CePaN$_2$Te (I4mm, tetragonal); r2SCAN meta-GGA; cell volume per atom 20.6 Å³ per atom
CoNiB$_2$ (Amm2, orthorhombic); r2SCAN meta-GGA; cell volume per atom 7.8 Å³ per atom
SrCaCdAsP (Cmc21); r²SCAN+rVV10; cell volume per atom 25.4 Å³ per atom
HfTiFe$_4$ (F$\bar{4}$3m, cubic); r2SCAN meta-GGA; cell volume per atom 13.9 Å³ per atom
CuAs$_4$S$_3$Cl (Pbcm, orthorhombic); r²SCAN+rVV10; cell volume per atom 23.9 Å³ per atom
CrB-type manganese monoboride; r2SCAN meta-GGA; cell volume per atom 8.3 Å³ per atom [expt.: MnB (Pnma): volume = 8.58 Å³/atom (diffraction)]
LiY$_2$Os (Fm$\bar{3}$m, cubic); r2SCAN meta-GGA; cell volume per atom 20.8 Å³ per atom
Li$_3$Al$_2$ (R$\bar{3}$m, rhombohedral); r2SCAN meta-GGA; cell volume per atom 16.2 Å³ per atom
FrCuAmS$_3$ (Cmcm, orthorhombic); r²SCAN+rVV10; cell volume per atom 26.6 Å³ per atom
C13H15N3O5 (P-1); r²SCAN+rVV10; cell volume per atom 8.9 Å³ per atom
YbMg$_2$FeH$_8$ (P$\bar{3}$m1, trigonal); r2SCAN meta-GGA; cell volume per atom 8.5 Å³ per atom
Hg(BF$_4$)Cl (C2/m, monoclinic); r²SCAN+rVV10; cell volume per atom 16.0 Å³ per atom
Ti$_3$Fe$_2$Zn$_3$ (P$\bar{6}$2m, hexagonal); r2SCAN meta-GGA; cell volume per atom 14.6 Å³ per atom
Ni$_2$IrB (Cmcm, orthorhombic); r2SCAN meta-GGA; cell volume per atom 10.2 Å³ per atom
KNpCl$_5$ (C2/c, monoclinic); r²SCAN+U; cell volume per atom 34.7 Å³ per atom
AgAl4 (I4/mmm); r2SCAN meta-GGA; cell volume per atom 16.2 Å³ per atom
SrScS$_2$ (R$\bar{3}$m, rhombohedral); r2SCAN meta-GGA; cell volume per atom 21.8 Å³ per atom
Ga$_6$(BO$_3$)$_5$F$_3$ (P6$_3$/m, hexagonal); r2SCAN meta-GGA; cell volume per atom 9.7 Å³ per atom
LaHfIr (P4/nmm); r2SCAN meta-GGA; cell volume per atom 24.5 Å³ per atom
MgZr$_5$Co$_6$ (Immm, orthorhombic); r2SCAN meta-GGA; cell volume per atom 16.1 Å³ per atom
HfSb (P2$_1$3, cubic); r2SCAN meta-GGA; cell volume per atom 22.1 Å³ per atom
Ba12Pd5In (Immm); r2SCAN meta-GGA; cell volume per atom 40.9 Å³ per atom
V$_4$O$_5$F$_7$ (P1, triclinic); r²SCAN+U; cell volume per atom 12.5 Å³ per atom
Ba$_4$Ag$_2$O (P2$_1$/m, monoclinic); r2SCAN meta-GGA; cell volume per atom 39.8 Å³ per atom
Zn$_3$Cr$_3$O$_8$ (R$\bar{3}$m, rhombohedral); r²SCAN+U; cell volume per atom 10.4 Å³ per atom
Pt$_3$ZnAl$_2$ (P4/mmm, tetragonal); r2SCAN meta-GGA; cell volume per atom 14.3 Å³ per atom
CsKNa$_2$S$_2$ (P4mm, tetragonal); r²SCAN+rVV10; cell volume per atom 27.8 Å³ per atom
YHf$_2$ZrN$_4$ (Imma, orthorhombic); r2SCAN meta-GGA; cell volume per atom 12.3 Å³ per atom
LiAsSe2 (Cc); r2SCAN meta-GGA; cell volume per atom 22.8 Å³ per atom [expt.: volume = 21.74 Å³/atom (100 K, diffraction)]
MgNiPtAl (F-43m); r2SCAN meta-GGA; cell volume per atom 13.8 Å³ per atom
Zr$_4$Co$_2$In$_5$ (P2/m, monoclinic); r2SCAN meta-GGA; cell volume per atom 20.3 Å³ per atom
NiPtAu$_2$ (R3m, rhombohedral); r2SCAN meta-GGA; cell volume per atom 15.5 Å³ per atom